Q: What does optB88-vdW give for a freestanding sheet of TiPBr (remark: doubtful)?
A: The density of electronic states g(E) within roughly 0.2 eV on either side of the Fermi level is 0.170 states/eV per atom.

Task: estimate the DFT-r2SCAN result for Pt3PdSi4 in No. 6.
Answer: density of electronic states g(E) within roughly 0.2 eV on either side of the Fermi level 0.218 states/eV per atom

Task: estimate the DFT-r2SCAN result for Nb4Zr2C3 in C2/m.
Answer: V/N 15.0 A^3/atom

Q: What does DFT-PBE give for nickel in No. 225?
A: The elastic stiffness constant C12 is 158.7 GPa, the elastic stiffness constant C44 is 132.1 GPa, the maximum spin magnetic moment on a single atom is 0.714 μ_B, the Poisson's ratio from the Hill-averaged bulk and shear moduli is 0.290, the polycrystalline longitudinal sound velocity is 6.069 km/s and the polycrystalline shear wave velocity is 3.298 km/s.
When it is measured, the C12 is 147.3 GPa (cubic, single crystal, 298 K), the C44 is 123.5 GPa (fcc, single crystal, 300 K), the ordered moment is 0.6 μB (fcc, for Ni, 0 K, neutron diffraction), the Poisson's ratio is 0.306 (isotropic, unmagnetised), the longitudinal speed of sound is 6040 m/s (298 K) and the transverse speed of sound is 3 km/s (polycrystal, 295 K).

Q: What does DFT-PBE give for ordered Ge0.5Si0.5O2 in No. 65?
A: The V/N is 8.9 A^3/atom.

Task: estimate the DFT-PBE result for Cd2STe in P3m1 (at 1.5 GPa).
Answer: lattice parameter a 4.386 Å, cell length c 7.210 Å, calculated density 5.316 g/cm³, mean nearest-neighbour distance 2.622 Å and average distance from the Cd site to its 4 nearest neighbors 2.698 Å

Task: estimate the DFT-HSE06 result for FePb2TaO6 in No. 225 (remark: not the ground state; doubtful: the step to a band edge, which was taken from another method's bands, may not hold here).
Answer: theoretical electronic band gap 2.86 eV

Task: estimate the DFT (LDA) result for BaRbFe4As4 in No. 65 (moments aligned ferromagnetically).
Answer: theoretical electronic band gap 0.00 eV

Q: What does PBE+D3(BJ) give for O1-nickel dioxide?
A: The lattice parameter a is 2.818 Å, the calculated density is 4.985 g/cm³, the mean nearest-neighbour distance is 1.881 Å, the minimum first-shell distance around O is 1.881 Å and the maximum first-shell O–neighbour separation r_max is 1.881 Å.

Q: What does DFT-PBE give for Li4VH4 in I4/m (remark: not the ground state)?
A: The magnetic moment per atom is 0.33 μB per atom.

Q: What does SevenNet-l3i5 (machine-learned potential) give for Fe3Pd2 in No. 123?
A: The elastic stiffness constant C44 is 59.02 GPa, the Poisson's ratio from the Hill-averaged bulk and shear moduli is 0.383, the polycrystalline longitudinal sound velocity is 5.300 km/s, the polycrystalline shear wave velocity is 2.307 km/s and the θD from elastic constants is 325.8 K.

Task: estimate the DFT-r2SCAN result for CdZn2Se3 in No. 156.
Answer: V/N 24.5 A^3/atom